Simulation summary

Th7Rh3 (space group P63mc)
functional: r²SCAN-L
V/N: 28 Å³ per atom
measured: volume 27.40 Å³/atom (diffraction)

zincblende boron arsenide
functional: PBE0
shear modulus (isotropic average): 140 GPa
polycrystalline Young's modulus E: 319 GPa
isotropic Poisson ratio ν: 0.137
C11: 297 GPa
C12: 71.1 GPa
C13: 71.1 GPa
measured: shear modulus 128 GPa (zincblende, single crystal, averaged), Young's modulus 388 GPa (cubic, single crystal), Poisson's ratio 0.22 (cubic), C11 291 GPa (single crystal, 295 K, picosecond interferometry), C12 79.5 GPa (zinc blende, single crystal, from C11 and literature bulk modulus)

CaGa2O4 (calcium gallate) (space group Pna21, #33)
functional: BLYP
remark: of the electrons alone, at long wavelengths
real part of the refractive index: 1.86
birefringence δ: 0.0475
measured: CaGa2O4 (phase not stated): refractive index 1.751 (at 589 nm, least principal value)

Cs2Hg3S4 (space group Ibam, #72)
functional: PBE+D3
formation energy per atom: -0.6 eV per atom

FeV2O4 (space group Fd-3m, #227)
functional: vdW-DF3-opt2
C33: 236 GPa
C44: 52.0 GPa
C66: 52.0 GPa

CoPt3 (space group Pm-3m, #221)
functional: B3LYP
C33: 242 GPa
C44: 88.2 GPa
C66: 88.2 GPa
measured: C44 102 GPa (L12 ordered (Cu3Au type), single crystal, 300 K, inelastic neutron scattering)

rocksalt silver chloride (space group Fm-3m, #225)
functional: rev-vdW-DF2
lattice constant a: 5.532 angstrom
measured: a = 5.556 Å (rock salt)

ZnAs2 (zinc diarsenide) (space group P21/c, #14)
functional: r²SCAN0
V/N: 23 Å³ per atom
measured: volume 23.29 Å³/atom (diffraction)